| compound | space group | case | lab value | theory | remark | calculated band gap E_g [eV] |
|---|---|---|---|---|---|---|
| GeNa2O4Zn | Pc | - | - | HSE06 | - | 4.54 |
| Be2MgP2 | P-3m1 | - | - | evGW0 | - | 1.75 |
| Bi2SSe2 | R-3m | - | - | vdW-DF3-opt2 | - | 0.16 |
| GeIn2S | I-42d | - | - | HSE06 | - | 0.69 |
| Ag7Cd4Ge4LiS16 | P1 | - | - | r2SCANh | - | 1.87 |
| BaLa3Se4 | P63/mmc | - | - | HSE06 | - | 0.00 |
| KNa2CuO2 | I4mm | - | - | an optimally tuned hybrid with spin-orbit coupling | - | 4.43 |
| AuCuS | Cmme | - | - | HSE06 | - | 2.56 |
| InGaSeS | P-3m1 | - | - | vdW-DF3-opt2 | - | 0.59 |
| CuSc5Se4 | I4/m | - | - | HSE06 | - | 0.00 |
| chalcopyrite CuGaTe2 | I-42d | - | band gap = 1.24 eV (at about 300 K) | HSE06 | - | 1.33 |
| BrNdRh | R-3m | - | - | rev-vdW-DF2 | 4f levels left out | 0.00 |
| AlLiSe2 | Pna21 | - | band gap = 3.6 eV (powder, optical band gap) | evGW0 | - | 5.21 |
| Lu2Ni2Zn | Immm | - | - | r2SCAN | - | 0.00 |
| CaMgTi2O6 | R3 | - | - | GW (G0W0 from r2SCAN) | - | 5.83 |
| CuInTe2 | I-42d | NSP calculation | CuInTe2 (I-42d): band gap = 0.95 eV | HSE06+D3 | - | 1.21 |